SnNiCuAg in Pm, (2,2) superlattice by MACE-MPA-0 (machine-learned potential) -> volume 16 Å³/atom
NaLiMgGeO4 in C2/m, 2 + 2 superlattice by GGA-PBEsol -> volume 10 Å³/atom
Fe2PtNi in P4/mmm, (2,2) superlattice by GGA-PBE -> volume 13 Å³/atom
infinite-layer CoCaO2 in P4/mmm by GGA-PBE -> volume 12 Å³/atom
tetragonal TiBaO3 by PET-MAD-S 1.6 (machine-learned potential) -> volume 13 Å³/atom [measured: volume 12.86 Å³/atom (diffraction)]
Pb3SnSe4 in R3m by PET-OMAD-S (machine-learned potential) -> volume 28 Å³/atom
WTaCN in P3m1, (1,1) superlattice by DFT-LDA -> volume 12 Å³/atom
Ti4CN in I-4m2 by GGA-PBEsol -> volume 13 Å³/atom
ordered Mg0.5Zn0.25Cd0.25Te in P-4m2, (1,1) superlattice by GGA-PBEsol -> volume 32 Å³/atom
CsO in Immm by GGA-PBEsol -> volume 25 Å³/atom [measured: volume 26.11 Å³/atom (diffraction)]
Mg3Sb2P4 in P-43m by r²SCAN -> volume 26 Å³/atom
WZrC in P3m1 by GGA-PBEsol -> volume 14 Å³/atom
ordered Y3Al0.5Ga0.5C in Fm-3m, (1,1) superlattice by r²SCAN -> volume 23 Å³/atom
ordered SnS0.5Te0.5 in Pm by GGA-PBE -> volume 30 Å³/atom
fluorite-type CoSi2 by PET-MAD-S 1.6 (machine-learned potential) -> volume 12 Å³/atom [measured: volume 12.87 Å³/atom (diffraction)]
ordered Mo0.5W0.5N in P-6m2, (4,4) superlattice by PET-OMat-S (machine-learned potential) -> volume 10 Å³/atom
MoTiC in P3m1 by MACE-MPA-0 (machine-learned potential) -> volume 12 Å³/atom
ordered Sn0.5Ge0.5Te0.5Se0.5 in Cm, (2,2) superlattice by DFT-LDA -> volume 26 Å³/atom
beta-W-type InNb3 by SevenNet-l3i5 (machine-learned potential) -> volume 19 Å³/atom [measured: volume 18.64 Å³/atom (diffraction)]
2H-GaCuO2 in P63/mmc by DFT-LDA -> volume 11 Å³/atom [measured: GaCuO2 (R-3m): volume 11.32 Å³/atom (diffraction)]
ordered Hf0.5Ti0.5SeS in P3m1 by PBE+D3(BJ) -> volume 21 Å³/atom
AlMoN2 in P3m1 by SevenNet-l3i5 (machine-learned potential) -> volume 12 Å³/atom
GaInAlP2As in Pmm2, (1,1) superlattice by GGA-PBE -> volume 23 Å³/atom
ordered MoTe0.5S0.5Se in R3m, (1,1) superlattice by PET-OMAD-S+D3(BJ) (machine-learned potential) -> volume 19 Å³/atom